{"formula": "SiNBr", "sg": "P21/c", "xc": "rev-vdW-DF2", "magnetization M [μB per atom]": 0.00}
{"formula": "tetragonal cobalt(II) oxide", "sg": "P42/mnm", "experimental value": "CoO (cubic, Fm-3m): density = 6.45 g/cm³ (298 K)", "xc": "r²SCAN+U", "theoretical density [g/cm³]": 4.97, "formation energy ΔE_cp relative to the most competing phases [meV atom⁻¹]": 37}
{"formula": "MoCu6", "sg": "R-3", "xc": "DFT (r2SCAN)", "magnetization M [μB per atom]": 0.08}
{"formula": "rhombohedral PtGeO3", "sg": "R-3m", "xc": "DFT (r2SCAN)", "magnetization M [μB per atom]": 0.00}
{"formula": "monoclinic TiCoZnSb2", "sg": "P21/m", "xc": "r²SCAN+rVV10", "theoretical density [g/cm³]": 6.51, "formation energy ΔE_cp relative to the most competing phases [meV atom⁻¹]": 161, "cohesive energy per atom [eV atom⁻¹]": 3.70, "Fermi-level density of states [per eV per atom]": 0.26}
{"formula": "rhombohedral LiBe2AlO4", "sg": "R3m", "xc": "DFT (r2SCAN)", "theoretical density [g/cm³]": 3.23, "formation energy ΔE_cp relative to the most competing phases [meV atom⁻¹]": 22, "cohesive energy per atom [eV atom⁻¹]": 5.97}
{"formula": "monoclinic Y4FeTaO10", "sg": "Pm", "xc": "r²SCAN+U", "heat of formation [eV atom⁻¹]": -3.47}
{"formula": "MgHf2O5", "sg": "Pnma", "case": "no spin", "xc": "DFT (r2SCAN)", "atomic volume [Å^3/atom]": 12.5}
{"formula": "orthorhombic GdRuO3", "sg": "Pnma", "case": "u: 6.5, double counting: following, bands: pbesol, kelvin: 600", "xc": "PBEsol+DMFT at 600 K with U = 6.5 eV, paramagnetic", "calculated paramagnetic-phase band gap from dynamical mean-field theory [eV]": 0.0, "largest screened local moment along one axis from paramagnetic DMFT [μ_B]": 0.89, "highest DMFT-calculated instantaneous local moment along the quantization axis [μ_B]": 1.41}
{"formula": "monoclinic FrDy2AlO5", "sg": "P21/c", "xc": "DFT (r2SCAN)", "remark": "4f levels left out", "calculated minimum vertical gap between the valence and conduction bands [eV]": 3.11}
{"formula": "monoclinic Fe3Sb2", "sg": "C2/m", "xc": "r²SCAN+rVV10", "remark": "the magnetic order is undecided", "highest magnetic moment on any atom [μ_B]": 2.82, "magnetization [T]": 0.00, "spin polarization ratio at the Fermi energy (absolute value) [%]": 0.00}
{"formula": "orthorhombic AcFeGe2", "sg": "Cmcm", "xc": "DFT (r2SCAN)", "highest magnetic moment on any atom [μ_B]": 2.51, "magnetization [T]": 0.00, "spin polarization ratio at the Fermi energy (absolute value) [%]": 0.00, "ferromagnetic stabilization energy relative to the lowest competing magnetic order [meV per magnetic atom]": -49.8}
{"formula": "monoclinic Li2AgF6", "sg": "P21/c", "xc": "DFT (r2SCAN)", "theoretical density [g/cm³]": 3.77, "formation energy ΔE_cp relative to the most competing phases [meV atom⁻¹]": 13, "cohesive energy per atom [eV atom⁻¹]": 3.22}
{"formula": "MnFe3Al8", "sg": "P42/mnm", "case": "no spin", "xc": "DFT (r2SCAN)", "shear modulus G [GPa]": 105, "Young modulus [GPa]": 258}
{"formula": "hexagonal Ni2SiO3(O2)", "sg": "P-6m2", "xc": "r²SCAN+U", "highest magnetic moment on any atom [μ_B]": 1.68, "magnetization [T]": 0.00, "ferromagnetic stabilization energy relative to the lowest competing magnetic order [meV per magnetic atom]": -14}
{"formula": "Cu2NiCl6", "sg": "C2/m", "xc": "r²SCAN+U", "bulk modulus [GPa]": 15}
{"formula": "ZnGeSb2", "sg": "R3m", "xc": "r²SCAN+D4", "bulk modulus [GPa]": 52}
{"formula": "TiMn4Co8Si3", "sg": "Pm-3m", "xc": "DFT (r2SCAN)", "bulk modulus [GPa]": 220}
{"formula": "tetragonal MnTlAs", "sg": "P4/nmm", "xc": "DFT (r2SCAN)", "shear modulus G [GPa]": 9, "Young modulus [GPa]": 24}
{"formula": "orthorhombic Ba2Ti3V2O9", "sg": "Amm2", "xc": "r²SCAN+U", "theoretical density [g/cm³]": 5.68, "Fermi-level density of states [per eV per atom]": 0.131}
{"formula": "Cu2PtRuO5", "sg": "P-1", "xc": "r²SCAN+U", "calculated minimum vertical gap between the valence and conduction bands [eV]": 0.80}
{"formula": "hexagonal niobium arsenide", "sg": "P-6m2", "experimental value": "NbAs (I41md): volume = 17.39 Å³/atom (diffraction)", "xc": "r²SCAN+rVV10", "atomic volume [Å^3/atom]": 17.4}
{"formula": "monoclinic ordered AgGa0.5Al0.5O2", "sg": "C2/c", "xc": "DFT (r2SCAN)", "calculated band gap [eV]": 1.52}
{"formula": "tetragonal MnBe3", "sg": "P-4m2", "xc": "DFT (r2SCAN)", "heat of formation [eV atom⁻¹]": -0.15}